Simulation summary

SnGeSe2 in Pmc21, freestanding sheet, 2 layers; GGA-PBE (remark: doubtful); electron affinity 4.0 eV
BiSbTe2Se, sheet; PBE+D3(BJ) (remark: doubtful); electron affinity 4.7 eV
BaAu2PbO4 in C2/m, (010) surface, 3.8 Å film; PW91; electron affinity 4.7 eV
AlN, sheet; r²SCAN; electron affinity 2.1 eV
KYS2(11-20) surface in R-3m, 8.1 Å film; AM05; electron affinity 2.0 eV
CdZnS2(11-20) surface in P3m1, 3.9 Å film; PBE0@PBE; electron affinity 2.9 eV
molybdenum diselenide, freestanding sheet; LDA; electron affinity 4.0 eV
Cu2O in Pn-3m, (111) surface, 4.9 Å film; GGA-PBEsol; electron affinity 4.5 eV [experiment: Cu2O (cuprite, Pn-3m): electron affinity = 3.2 eV]
ScZnInO4(11-20) surface in R3m, 5.1 Å film; GGA-PBEsol; electron affinity 3.7 eV
Hf4ZrS10 in C2/m, freestanding sheet, 1 layer; PBE+D3(BJ); electron affinity 5.2 eV
Hg2STe(11-20) surface in R3m, 8.8 Å film; r²SCAN+D3(BJ); electron affinity 4.4 eV
Mg2ZnS3(11-20) surface in P-3m1, 9.1 Å film; HSE06@PBE; electron affinity 3.6 eV
SrLi4CTe in R3m, (11-20) surface, 10.6 Å film; GGA-PBE (remark: doubtful: the cells may differ in a second way, such as a distortion that only some of them made, so their differences needn't come from the stated change); electron affinity 2.5 eV
wurtzite AlAs in P63mc, (11-20) surface, 10.0 Å film; GGA-PBEsol; electron affinity 4.0 eV [experiment: AlAs (F-43m): electron affinity = 3.5 eV (approximate value)]
In4Se3S in Cm, freestanding sheet, 2 layers; PBE+D3(BJ) (remark: doubtful); electron affinity 4.5 eV
GeHfO4(100) surface in Cmmm, 9.8 Å film; HSE06@PBE; electron affinity 6.6 eV